Simulation summary

With PBE0, we obtain for 1T-HfS₂ in P-3m1 (-1% biaxial strain in the (0001) plane) a theoretical band gap of 2.3 eV. When unstrained HfS2 (1T octahedral layered, P-3m1) is measured, the band gap is 1.96 eV.

Calculations on Ga₂TeSe in P3m1 with r2SCAN+D3(BJ) yield an electron effective mass of 0.11 electron masses.

Calculations on NbKO₃ in C2/m with r2SCAN+D3(BJ)-ATM yield an energy relative to the R3m structure of 119.3 meV/atom.

With DFT (PBE), we obtain for CoFeSi₄ in R-3m (+1.2% biaxial strain in the (0001) plane) a density of states within about 0.2 eV of the Fermi level of 0.602 states/eV per atom and a mean in-plane stress, positive in tension of 3.167 GPa.